formula & space group & case & experiment & functional & result \\
\hline
triclinic VS$_2$N$_3$Cl$_2$ & P$\bar{1}$ & - & a = 5.713, b = 6.957, c = 7.729 Å (single crystal, single-crystal X-ray diffraction, on the paper's own axes) & r2SCAN+D3(BJ) & cell parameter a 5.631 Å; b-axis lattice constant 6.865 Å; c-axis lattice parameter 7.676 Å; mass per unit volume 2.620 g cm⁻³; mean NN distance 1.782 Å; mean separation ⟨d⟩ between sulfur and its 2 closest neighbors 1.579 Å \\
GeBiSbTe4 & C2/m & - & - & r2SCAN+rVV10 & cell parameter a 27.95 Å; b-axis lattice constant 4.298 Å; c-axis lattice parameter 7.458 Å; mass per unit volume 6.804 g cm⁻³; mean NN distance 2.988 Å; interaxial angle β in the conventional cell 95.22 degrees \\
tetragonal SrCdCr$_2$O$_8$ & I$\bar{4}$m2 & - & - & HSE06 & cell parameter a 7.317 Å; c-axis lattice parameter 6.411 Å; mass per unit volume 4.180 g cm⁻³; mean NN distance 1.763 Å; mean separation ⟨d⟩ between strontium and its 8 closest neighbors 2.523 Å \\
triclinic SrZrP$_2$O$_8$ & P$\bar{1}$ & hydrogen-for-oxygen substitution (HO) (site 7 of 8), 1 in 32 & - & HSE06 & cell parameter a 5.163 Å; b-axis lattice constant 7.908 Å; c-axis lattice parameter 8.060 Å; average distance from the dopant site to its nearest neighbor 1.409 Å; volumetric strain based on volume per atom 3.024 % \\
monoclinic LaVO$_4$ & - & iridium-for-vanadium substitution (Ir$_{V}$), 1 in 4 & - & HSE06 & cell parameter a 6.761 Å; b-axis lattice constant 7.308 Å; c-axis lattice parameter 8.331 Å; mean dopant-site bond length (CN = 4) 1.848 Å; volumetric strain based on volume per atom 1.694 % \\
hexagonal Nb$_4$ZnAlC$_2$ & P$\bar{6}$m2 & - & - & r2SCAN & cell parameter a 3.129 Å; c-axis lattice parameter 13.76 Å \\
TiNbMo14 & Cmmm & - & - & r2SCAN & cell parameter a 6.314 Å; b-axis lattice constant 8.927 Å; c-axis lattice parameter 8.946 Å \\
rhombohedral Nb$_7$Mn$_6$ & R$\bar{3}$m & - & - & r2SCAN & cell parameter a 5.094 Å; c-axis lattice parameter 26.75 Å; mass per unit volume 8.120 g cm⁻³; mean NN distance 2.577 Å; separation of the closest pair of atoms 2.470 Å \\
tetragonal PtCu & I4$_1$/amd & - & PtCu (hongshiite, R-3m): density = 15.75 g/cm³ & r2SCAN & cell parameter a 3.771 Å; c-axis lattice parameter 7.644 Å; mass per unit volume 15.80 g cm⁻³; mean NN distance 2.666 Å; separation of the closest pair of atoms 2.666 Å \\
orthorhombic Zn$_2$HfO$_4$ & Imma & antimony-for-zinc substitution (SbZn) (4-fold site), 1 in 8 & - & r2SCAN & cell parameter a 5.974 Å; b-axis lattice constant 6.301 Å; c-axis lattice parameter 9.159 Å; mean dopant-site bond length (CN = 4) 2.288 Å; volumetric strain based on volume per atom 5.075 % \\
orthorhombic NbIr & Pmma & ruthenium-for-niobium substitution (RuNb) (site 2 of 2), 1 in 12 & - & r2SCAN & cell parameter a 13.70 Å; b-axis lattice constant 2.838 Å; c-axis lattice parameter 4.837 Å; mean dopant-site bond length (CN = 12) 2.782 Å; volumetric strain based on volume per atom -1.221 % \\
trigonal Co$_5$Pt$_3$Ni$_6$ & P3m1 & zinc-for-nickel substitution (ZnNi) (site 1 of 6), 5.56% Zn & - & PBEsol & cell parameter a 2.583 Å; c-axis lattice parameter 28.52 Å; mean dopant-site bond length (CN = 12) 2.577 Å; volumetric strain based on volume per atom 0.404 % \\
monoclinic SrZn$_3$ & C2/m & aluminum-for-zinc substitution (AlZn) (site 3 of 3), 1 in 27 & - & r2SCAN & cell parameter a 9.820 Å; b-axis lattice constant 5.645 Å; c-axis lattice parameter 9.375 Å; mean dopant-site bond length (CN = 7) 2.780 Å; volumetric strain based on volume per atom 0.185 % \\
Mo3Ir & Pm-3n & Pd substituting for Mo, 1 in 24 & - & r2SCAN & cell parameter a 4.968 Å; mean dopant-site bond length (CN = 14) 2.870 Å; volumetric strain based on volume per atom 0.041 % \\
cubic ScTiIrNi & F$\bar{4}$3m & platinum-for-nickel substitution (PtNi), 1 in 8 & - & r2SCAN & cell parameter a 6.254 Å; mean dopant-site bond length (CN = 8) 2.753 Å; volumetric strain based on volume per atom 0.905 % \\
monoclinic Mg$_2$Cd$_4$S$_5$Se & Cm & manganese-for-cadmium substitution (MnCd) (site 2 of 4), 1 in 12 & - & r2SCAN & cell parameter a 15.21 Å; b-axis lattice constant 4.140 Å; c-axis lattice parameter 9.804 Å; mean dopant-site bond length (CN = 4) 2.467 Å; volumetric strain based on volume per atom -0.767 % \\
rhombohedral HfZr$_2$MoC$_4$ & R3m & tantalum-for-molybdenum substitution (TaMo), 1 in 4 & - & r2SCAN & cell parameter a 3.255 Å; c-axis lattice parameter 31.91 Å; mean dopant-site bond length (CN = 6) 2.238 Å; volumetric strain based on volume per atom 0.494 % \\
tetragonal Y$_2$ScAs$_2$ & P4/mbm & aluminum-for-arsenic substitution (AlAs), 1 in 12 & - & r2SCAN & cell parameter a 7.537 Å; c-axis lattice parameter 4.033 Å; mean dopant-site bond length (CN = 9) 2.984 Å; volumetric strain based on volume per atom 0.749 % \\
rhombohedral Zr$_3$Ru$_4$Ga & R$\bar{3}$m & tin-for-gallium substitution (SnGa), 1 in 4 & - & r2SCAN & cell parameter a 4.534 Å; c-axis lattice parameter 22.25 Å; mean dopant-site bond length (CN = 14) 2.962 Å; volumetric strain based on volume per atom 1.084 % \\
tetragonal BeSnSb$_2$ & I$\bar{4}$2d & - & - & r2SCAN & cell parameter a 6.084 Å; c-axis lattice parameter 12.22 Å; mass per unit volume 5.453 g cm⁻³; mean NN distance 2.561 Å; mean separation ⟨d⟩ between tin and its 4 closest neighbors 2.830 Å \\
Mn2GeBr6 & C2/m & S substituting for Br (next to 2 Ge and 1 Mn), 1 in 24 & - & r2SCAN+rVV10 & cell parameter a 16.79 Å; b-axis lattice constant 3.862 Å; c-axis lattice parameter 7.712 Å; mean dopant-site bond length (CN = 3) 2.422 Å; volumetric strain based on volume per atom -1.410 % \\
H4NCl & P-43m & - & H4NCl (solid, Pm-3m): density = 1.5 g/cm³ (specific gravity) & HSE06 & cell parameter a 3.855 Å; mass per unit volume 1.550 g cm⁻³; mean NN distance 1.244 Å; mean separation ⟨d⟩ between chlorine and its 4 closest neighbors 2.308 Å \\
Ag2Cu3Al8 & Cmmm & - & - & r2SCAN & cell parameter a 8.298 Å; b-axis lattice constant 12.12 Å; c-axis lattice parameter 4.157 Å \\
Co$_2$ZnSi & - & film with its surfaces parallel to the (110) planes, about 11 Å thick (on the ordered crystal's own axes) & - & PBEsol & cell parameter a 3.806 Å; b-axis lattice constant 5.959 Å; mean NN distance 2.346 Å; thickness d from the bottommost to the topmost atom 9.764 Å \\
orthorhombic La$_2$Ir$_4$GaSi$_3$ & C222 & - & - & PBEsol & cell parameter a 5.901 Å; b-axis lattice constant 5.902 Å; c-axis lattice parameter 10.05 Å \\
rhombohedral ZrNb$_4$VN$_6$ & R3 & - & - & r2SCAN & cell parameter a 5.154 Å; c-axis lattice parameter 16.51 Å \\
triclinic MgAuF$_5$ & P$\bar{1}$ & silver-for-magnesium substitution (AgMg), 1 in 4 & - & HSE06 & cell parameter a 3.872 Å; b-axis lattice constant 5.203 Å; c-axis lattice parameter 5.560 Å; mean dopant-site bond length (CN = 6) 2.207 Å; volumetric strain based on volume per atom 4.893 % \\
tetragonal AuSn$_5$P$_4$ & I4/mmm & - & - & PBEsol & cell parameter a 3.924 Å; c-axis lattice parameter 27.67 Å; mass per unit volume 7.129 g cm⁻³; mean NN distance 2.725 Å; separation of the closest pair of atoms 2.704 Å \\
monoclinic MgSc$_3$Ni$_8$ & Cm & cobalt-for-nickel substitution (CoNi) (site 1 of 4), 1 in 24 & - & r2SCAN & cell parameter a 8.366 Å; b-axis lattice constant 4.831 Å; c-axis lattice parameter 8.346 Å; mean dopant-site bond length (CN = 6) 2.401 Å; volumetric strain based on volume per atom 0.246 % \\
orthorhombic SrY$_2$O$_4$ & Cmcm & sodium-for-strontium substitution (NaSr), 16.7% Na & - & r2SCAN & cell parameter a 3.364 Å; b-axis lattice constant 11.18 Å; c-axis lattice parameter 11.03 Å; mean dopant-site bond length (CN = 6) 2.648 Å; volumetric strain based on volume per atom -0.340 % \\
wurtzite-derived ZnSiN$_{2}$ & - & B substitutional on Zn, 1/8 substitution & - & HSE06 & cell parameter a 5.209 Å; b-axis lattice constant 6.157 Å; c-axis lattice parameter 4.963 Å; mean dopant-site bond length (CN = 4) 1.669 Å; volumetric strain based on volume per atom -3.383 % \\
cubic Rb$_2$IrF$_6$ & Fm$\bar{3}$m & - & - & r2SCAN & cell parameter a 8.551 Å \\